DFT results

The (0001) facet of A-type scandium oxide (22.2 Å slab) was studied in DFT (PBEsol), where its surface energy equals 0.61 J/m2.
Within vdW-DF, the (110) facet of OsRuB4 [Pmm2] (9.7 Å slab) is found to have a work function of 5.33 eV.
Within DFT (PBEsol), the (10-10) facet of Ag2In3 [P-3m1] (12.2 Å slab) is found to have a density of states within about 0.2 eV of the Fermi level of 0.473 states/eV per atom.
Within PET-MAD-S 1.6 (machine-learned potential), a Nb substitutional on Ta in TaW2MoN4 [P-3m1] (1/4 substitution) is found to have a substitution energy of -0.40 eV.
A sheet of MoWSe4 was studied in DFT (PBEsol), where its electron affinity equals 3.69 eV.
A two-dimensional crystal of ordered SnGePI0.5Br0.5 was studied in DFT (PBE) (remark: doubtful: it includes the strain energy of another functional's geometry), where its energy of mixing from SnGePI and SnGePBr as such sheets equals 0.946 meV/atom.
Within PET-OMat-S (machine-learned potential), PdNiAl3 [P3m1] (remark: without LO-TO splitting) is found to have a highest zone-center phonon frequency of 358 cm-1.
A neutral Nb-site vacancy (3-fold site) in Nb3AlC2 [P63/mmc] (relative to the pure elements, supercell of 48 atoms) was studied in optB88-vdW (remark: doubtful: it includes the strain energy of another functional's geometry), where its formation energy equals 3.55 eV.
A neutral O-site vacancy (3-fold site) in monoclinic hafnium oxide (24-atom supercell, O-rich conditions) was studied in SevenNet-0 (machine-learned potential), where its formation energy equals 7.24 eV.
Within DFT-LDA, TiMo3CN [Imm2] is found to have a density of states within about 0.2 eV of the Fermi level of 0.506 states/eV per atom.
The (110) facet of strontium hexaboride [Pm-3m] (11.9 Å slab) was studied in DFT (PBE) (remark: doubtful: the cell isn't fully relaxed), where its surface energy equals 2.86 J/m2.
Experiment gives HfGeO4 (I41/a) a volume of 10.34 Å³/atom (diffraction). hafnium germanate [Cmmm] was studied in CHGNet 0.3.0+D3(BJ) (machine-learned potential), where its volume equals 11.1 Å³/atom.
In experiments on ZnSe (F-43m), the electron affinity is 4.09 eV (300 K). Within HSE06@PBE, the (10-10) surface of wurtzite ZnSe [P63mc] (6.9 Å film) is found to have an electron affinity of 3.48 eV.
Within DFT-LDA, a sheet of Bi2OS2 [P4/nmm] (2 layers) (remark: doubtful: the k-points may have missed a band edge, or a crossing of bands) is found to have an electron affinity of 4.63 eV.
Within DFT (r2SCAN), La6TiVO12 [P-62m] is found to have a density of 4.619 g/cm³, a mean distance to the nearest neighbour of 2.119 Å, a lattice constant a of 7.270 Å, a lattice constant c of 8.830 Å, a mean distance from Ti to its 3 nearest neighbours of 1.851 Å and a mean distance from V to its 3 nearest neighbours of 1.862 Å.
A neutral W vacancy in WSiC2 [P3m1] (36-atom cell, from the pure elements) was studied in MS2 (remark: doubtful: it includes the strain energy of another functional's geometry), where its formation energy equals 2.64 eV.